First-principles data

| crystal | space group | system | method | remark | result | experiment |
|---|---|---|---|---|---|---|
| KZrO3 | C2/m | - | DFT-HSE06 | - | lattice parameter a 11.14 Å; lattice parameter b 4.132 Å; c lattice constant 7.224 Å; mass density 4.097 g/cc; ⟨dNN⟩ 2.030 Å; lattice angle β of the conventional cell 119.6 deg | - |
| ErPS4 | I4_1/amd | - | DFT-HSE06 | - | magnetic moment 0.50 μB per atom | - |
| Pt4CoNi | P4/nmm | superlattice with 2/2 periodicity | DFT-PBEsol | - | bulk elastic modulus 263 GPa | - |
| RbKAgP | Ama2 | - | DFT-PBEsol | - | ΔEf -0.32 eV/atom | - |
| Ta8CuAuGa2 | P422 | superlattice with 1/1 periodicity | DFT-PBEsol | - | electronic density of states near the Fermi level (within about 0.4 eV) 0.667 states/eV per atom | - |
| Mg2NiAl | P63/mmc | - | BLYP | - | theoretical bandgap energy 0.00 eV | - |
| V10PtRh | Pmmm | 1 + 1 superlattice | DFT-r2SCAN | - | mean bond length at the Pt site for 8-fold coordination 2.612 Å | - |
| Ni2In3 | P-3m1 | - | LAK | doubtful: it includes the strain energy of another functional's geometry | ΔEf -0.13 eV/atom | formation enthalpy -104 kJ/mol (at 298 K) |